DFT results

crystal	symmetry	functional	result
EuPdSn	Pnma	the Hubbard-I limit (on PBEsol, with multiplets scaled to measurement)	valence of the f ion in the Hubbard-I limit 2
RbYbI3	Pnma	the Hubbard-I limit (on PBEsol, with multiplets scaled to measurement)	valence of the f ion in the Hubbard-I limit 2
EuSi(PO4)2	C2/m	the Hubbard-I limit (on PBEsol, with multiplets scaled to measurement)	valence of the f ion in the Hubbard-I limit 2
Ba3Er2O6	R-3c	the Hubbard-I limit (on PBEsol, with multiplets scaled to measurement)	valence of the f ion in the Hubbard-I limit 3; Hubbard-I excitation energy for fⁿ → fⁿ⁺¹ + valence-band hole 5.9 eV
PrAuPb	P63/mmc	the Hubbard-I limit (on PBEsol, with multiplets scaled to measurement)	valence of the f ion in the Hubbard-I limit 3; Hubbard-I excitation energy for fⁿ → fⁿ⁺¹ + valence-band hole 1.9 eV
LaYbAlO4	I4mm	the Hubbard-I limit (on PBEsol, with multiplets scaled to measurement)	valence of the f ion in the Hubbard-I limit 2
Ce2MnN3	Immm	the Hubbard-I limit (on PBEsol, with multiplets scaled to measurement)	valence of the f ion in the Hubbard-I limit 3; Hubbard-I excitation energy for fⁿ → fⁿ⁺¹ + valence-band hole 5.5 eV
UB3C3	Pm-3n	the Hubbard-I limit (on PBEsol, with multiplets scaled as the lanthanides' are)	valence of the f ion in the Hubbard-I limit 3; Hubbard-I excitation energy for fⁿ → fⁿ⁺¹ + valence-band hole 3.8 eV
SmZrF7	P21	the Hubbard-I limit (on PBEsol, with multiplets scaled to measurement)	valence of the f ion in the Hubbard-I limit 3; Hubbard-I excitation energy for fⁿ → fⁿ⁺¹ + valence-band hole 6.3 eV
U2Rh3Si5	Ibam	the Hubbard-I limit (on PBEsol, with multiplets scaled as the lanthanides' are)	valence of the f ion in the Hubbard-I limit 4; Hubbard-I excitation energy for fⁿ → fⁿ⁺¹ + valence-band hole 0.5 eV
PrAuBi2	P4/nmm	the Hubbard-I limit (on PBEsol, with multiplets scaled to measurement)	valence of the f ion in the Hubbard-I limit 3; Hubbard-I excitation energy for fⁿ → fⁿ⁺¹ + valence-band hole 2.2 eV
PrSeS	P21/c	the Hubbard-I limit (on PBEsol, with multiplets scaled to measurement)	valence of the f ion in the Hubbard-I limit 3; Hubbard-I excitation energy for fⁿ → fⁿ⁺¹ + valence-band hole 3.5 eV
LaEu2Pd4As4	Pmmm	the Hubbard-I limit (on PBEsol, with multiplets scaled to measurement)	valence of the f ion in the Hubbard-I limit 2
Cs2NaCeBr6 double perovskite	-	the Hubbard-I limit (on PBEsol, with multiplets scaled to measurement)	valence of the f ion in the Hubbard-I limit 3; Hubbard-I excitation energy for fⁿ → fⁿ⁺¹ + valence-band hole 5.6 eV
CeIr2B2	Fddd	the Hubbard-I limit (on PBEsol, with multiplets scaled to measurement)	valence of the f ion in the Hubbard-I limit 3; Hubbard-I excitation energy for fⁿ → fⁿ⁺¹ + valence-band hole 3.7 eV
CaEuNH	R-3m	the Hubbard-I limit (on PBEsol, with multiplets scaled to measurement)	valence of the f ion in the Hubbard-I limit 2
YbNiSn	Pnma	the Hubbard-I limit (on PBEsol, with multiplets scaled to measurement)	valence of the f ion in the Hubbard-I limit 3; Hubbard-I excitation energy for fⁿ → fⁿ⁺¹ + valence-band hole 0.3 eV
UPdAs	P63/mmc	the Hubbard-I limit (on PBEsol, with multiplets scaled as the lanthanides' are)	valence of the f ion in the Hubbard-I limit 3; Hubbard-I excitation energy for fⁿ → fⁿ⁺¹ + valence-band hole 4.3 eV
Ba3Tm2O6	R-3c	the Hubbard-I limit (on PBEsol, with multiplets scaled to measurement)	valence of the f ion in the Hubbard-I limit 3; Hubbard-I excitation energy for fⁿ → fⁿ⁺¹ + valence-band hole 5.1 eV
URuB4	Cmmm	the Hubbard-I limit (on PBEsol, with multiplets scaled as the lanthanides' are)	valence of the f ion in the Hubbard-I limit 4; Hubbard-I excitation energy for fⁿ → fⁿ⁺¹ + valence-band hole 0.7 eV
EuSO4	I41/a	the Hubbard-I limit (on PBEsol, with multiplets scaled to measurement)	valence of the f ion in the Hubbard-I limit 2
UCoSi2	Cmcm	the Hubbard-I limit (on PBEsol, with multiplets scaled as the lanthanides' are)	valence of the f ion in the Hubbard-I limit 4; Hubbard-I excitation energy for fⁿ → fⁿ⁺¹ + valence-band hole 0.8 eV
SmAg5Sb2	P4/nmm	the Hubbard-I limit (on PBEsol, with multiplets scaled to measurement)	valence of the f ion in the Hubbard-I limit 3; Hubbard-I excitation energy for fⁿ → fⁿ⁺¹ + valence-band hole 1.1 eV
Cm2Mn2Ga	Immm	the Hubbard-I limit (on PBEsol, with multiplets scaled as the lanthanides' are)	valence of the f ion in the Hubbard-I limit 3; Hubbard-I excitation energy for fⁿ → fⁿ⁺¹ + valence-band hole 3.9 eV